Computed values

According to GGA-PBE, BaCd2P2 (P-3m1) has a formation energy of -0.63 eV/atom. According to PBE+rVV10L, RbAuO2 (Cmcm) (at the lattice parameters of CsAuO2) has a calculated smallest direct gap of 1.948 eV. According to rVV10, VPbAs2Cl2 (P2/m) (at a pressure of 0.5 GPa) has a lattice constant a of 5.533 Å, a lattice constant b of 3.355 Å, a lattice constant c of 7.891 Å, a density of 5.731 g/cm³, a mean distance to the nearest neighbour of 2.495 Å and a mean distance from the Pb site to its 8 nearest neighbours of 3.196 Å. When unstrained TeO2 (P212121) is measured, the volume is 15.23 Å³/atom (diffraction). According to GGA-PBE, gamma-TeO2 ((100) plane strained biaxially by -1%) has a volume of 16.5 Å³/atom. Experimentally, CdGeP2 (I-42d) has a volume of 22.15 Å³/atom (diffraction). According to r²SCAN, chalcopyrite CdGeP2 has a volume of 22.5 Å³/atom. At the optB88-vdW level, a sheet of SnSeTe (on the lattice of MoSeTe) (remark: doubtful) shows a density of states within about 0.2 eV of the Fermi level of 0.596 states/eV per atom. According to PBEsol+D3, 2H-SnS2 ((0001) plane strained biaxially by -0.8%) has a hole mass (harmonic mean over directions) of 0.824 m_e, an energy relative to the unstrained cell of 1.442 meV/atom and a mean in-plane stress, positive in tension of -1.284 GPa. According to r²SCAN+SOC, HfZrNbN3 (P3m1) has a density of states within about 0.4 eV of the Fermi level of 0.366 states/eV per atom. According to GGA-PBE, Sn5S3Se2 (Imm2) (on the lattice of Pb5S3Se2) has a mean distance to the nearest neighbour of 2.733 Å and a mean distance from the Sn site to its 6 nearest neighbours of 3.050 Å. According to r²SCAN, Ni4AgCuSn2 (R-3m) has a density of states within about 0.2 eV of the Fermi level of 0.527 states/eV per atom. According to GGA-PBE, RuCo11 (Pmm2) has a longest distance from Co to its first shell of neighbours of 2.548 Å. At the PET-OMat-S (machine-learned potential) level, Pd2FeCo (Pmm2) shows a volume of 13.6 Å³/atom. At the GGA-PBE level, PbTiCSe (P3m1) shows a density of states within about 0.2 eV of the Fermi level of 0.429 states/eV per atom and a mean Fermi velocity of 5.931 10⁵ m/s. At the MACE-MPA-0+D3(BJ) (machine-learned potential) level, LaY2ScO6 (Cm) shows a volume of 13.9 Å³/atom. When Ba0.5Sr0.5TiO3 (alloy, Pm-3m) is measured, the optical gap is 3.05 eV (film, spin-coated at 5500 rpm on Si(100), annealed 850 C, reflectance Tauc plot). According to GGA-PBE, BaSrTi2O6 (Fm-3m) (+1.5% biaxial strain in the (001) plane, other dimensions held) has a calculated band gap of 1.69 eV. Experiment gives CuI (F-43m) an electronic permittivity of 4.84. Experiment gives CuI (phase not stated) a refractive index of 2.346 (at 589 nm, cubic form). At the PBEsol+U level, wurtzite CuI (P6_3mc) shows a lowest optical phonon at the zone centre (negative if imaginary) of 36.01 cm⁻¹, a mean electronic relative permittivity of 5.778 and a long-wavelength refractive index (mean over directions) of 2.404. According to GGA-PBE, Na2SnBr3I3 (Fmm2) has a mean electron effective mass of 0.45 m_e. At the GGA-PBE level, AgSn2 (P6/mmm) (at 4 GPa) shows a volume of 23.3 Å³/atom. At the HSE06@PBE level, ordered ZnTe0.25Se0.75 (P-43m) shows a calculated band gap of 1.95 eV. At the HSE06@PBE level, KTlAl2F8 (Cmmm) shows a calculated band gap of 6.34 eV. Measurements on Si0.5Ge0.5 (alloy, amorphous) find an optical gap of 1.45 eV (film, hydrogenated a-Si,Ge:H, about 50 at.% Ge, glow discharge, Tauc plot). According to PBE0@PBE, SiGe (P63/mmc) has a calculated band gap of 1.60 eV. As measured, unstrained Si (phase not stated) has a hole mass of 0.16 m_e (lowest hole mass). At the GFN1-xTB (tight binding) level, open-framework Si (Si24) (Cmcm) (+3% biaxial strain in the (100) plane, other dimensions held) shows a hole mass (harmonic mean over directions) of 0.464 m_e, an energy relative to the unstrained cell of 20.70 meV/atom and a mean in-plane stress, positive in tension of 4.137 GPa. At the PET-OMat-S (machine-learned potential) level, SrHfZn6Ge3 (P-6) shows a shear modulus (Hill average) of 32.17 GPa, a Young's modulus (Hill average) of 83.63 GPa, an elastic constant C11 of 110.4 GPa, an elastic constant C12 of 53.76 GPa, an elastic constant C13 of 45.62 GPa and an elastic constant C33 of 115.4 GPa. According to SevenNet-l3i5 (machine-learned potential), CuCdZnO3 (P3m1) has a lowest optical phonon at the zone centre (negative if imaginary) of 26.53 cm⁻¹. According to GW (G0W0@PBE), SnSi3O8 (Cmmm) (+2.4% uniaxial strain along [100]) has a calculated smallest direct gap of 5.583 eV. At the r²SCAN0 level, In2GaAs3 (I-4m2) (at the lattice parameters of In2GaP3) shows a calculated band gap of 1.89 eV. According to HSE06, Ca2Cr2O5 (Pbam) (+2% biaxial strain in the (001) plane, other dimensions held) (remark: not the ground state; doubtful) has a calculated band gap of 1.78 eV. According to GGA-PBEsol, ZrHfN2 (P4/mmm) (on the lattice of ZrTiN2) has a mean distance to the nearest neighbour of 2.200 Å and a mean distance from the Hf site to its 6 nearest neighbours of 2.204 Å. At the GGA-PBEsol level, LuScO3 (P3m1) shows a lattice constant a of 3.468 Å, a lattice constant c of 5.642 Å, a density of 7.569 g/cm³ and a mean distance to the nearest neighbour of 2.146 Å. According to LDA, ordered AlP0.5As0.5 (P3m1) has a mean electron effective mass of 0.32 m_e. At the PET-OMAD-S+D3(BJ) (machine-learned potential) level, ordered GaTe0.5Se0.5 (R3m) shows a volume of 25.3 Å³/atom. At the PET-OMat-S (machine-learned potential) level, Hf3ZrC2N2 (C2/m) ((001) plane strained biaxially by -2.4%) shows an energy relative to the unstrained cell of 24.44 meV/atom and a mean in-plane stress, positive in tension of -13.86 GPa.